Computed values

GeSi2 [I-4m2] (-1% biaxial strain in the (001) plane) was studied in HSE, where its theoretical E_gap equals 1.01 eV.
Within DD-PBE0, thiophosphoryl trifluoride [No. 31] (P = 0.5 GPa) is found to have a theoretical E_gap of 8.69 eV.
Within HSE03, Ba2Sb [No. 139] (-1% [110] uniaxial strain) is found to have a theoretical E_gap of 0.00 eV.
Y2NiGe [No. 38] was studied in GGA-PBEsol, where its theoretical E_gap equals 0.00 eV.
chalcopyrite silver aluminum diselenide (+2% [001] uniaxial strain) was studied in B1WC, where its theoretical E_gap equals 2.21 eV. As measured, unstrained AgAlSe2 (I-42d) has a band gap of 2.55 eV.
KSc2NbO6 [No. 12] was studied in r²SCAN+D3(BJ), where its theoretical E_gap equals 3.75 eV.
Within HSE, chalcopyrite AGS (-4.5% biaxial strain parallel to (001)) is found to have a theoretical E_gap of 2.26 eV. When unstrained AgGaS2 (I-42d) is measured, the band gap is 2.73 eV.
Within HSE, Ta2MoWC3 [No. 160] is found to have a theoretical E_gap of 0.00 eV.
RbKAuAs [No. 11] was studied in DD-RSH-CAM, where its theoretical E_gap equals 2.01 eV.
Within SCAN, HfSnO4 [No. 65] (P = 9 GPa) is found to have a theoretical E_gap of 3.26 eV.
Within HISS, SrCaY2Au4Zn4 [C2/m] (+2.4% biaxial strain in the (001) plane) is found to have a theoretical E_gap of 0.00 eV.
Ti2W3 [No. 166] (+2% biaxial strain parallel to (0001)) was studied in HSE, where its theoretical E_gap equals 0.00 eV.